With r2SCAN, we obtain for the (110) BaLa2PdO5 surface (P4/mbm, No. 127) a surface energy of 1.27 J/m². Calculations on AgSbSe (Pnma, No. 62) with r²SCAN+rVV10 yield a net moment of 0.00 μB per atom. With G0W0 with spin-orbit coupling, we obtain for ZrSnO4 (P2/c) a calculated band gap of 5.77 eV. With HSE06, we obtain for Li4OI2 (I4/mmm, No. 139) a calculated least direct gap of 5.59 eV. With HSE06, we obtain for zircon-type bismuth vanadium tetraoxide a net moment of 0.00 μB per atom. With HSE06, we obtain for Na2CdGeS4 (Pmn2_1, No. 31) a volume of 25.4 Å³ per atom. Calculations on the (111) La2IrCu3 surface (Fmmm, No. 69) with r2SCAN yield a work function of 3.25 eV. With r2SCAN, we obtain for the (210) surface of MgZnO2 (Pna21) a surface energy of 1.34 J/m². With r2SCAN, we obtain for CeRh3B2 (P6/mmm, No. 191) (remark: the magnetic order is undecided) a largest atomic moment of 0.89 μB, a magnetisation of 0.14 T, a size of the spin polarisation at Fermi level of 7 % and a lead of parallel spins over the best other order of 1 meV per magnetic atom. In experiments on it, the ordered moment is 0.56 μB (for Ce, polarized neutron diffraction) and the saturation moment per atom is 0.06667 μB (hexagonal, quoted from earlier experiments). With PBEsol, we obtain for the (0001) surface of HfTi2C2 (R-3m) a surface energy of 1.74 J/m². With r²SCAN+rVV10, we obtain for the (211) inverse spinel dizinc stannate surface (Imma, No. 74) a surface energy of 1.45 J/m². Calculations on stannite-type CuZn2InSe4 with the study of doping limits (r²SCAN+rVV10, against HSE06's band edges) yield a n-type doping limit below the conduction-band bottom of 0.284 eV and a p-type doping limit above the valence-band top of 0.26 eV.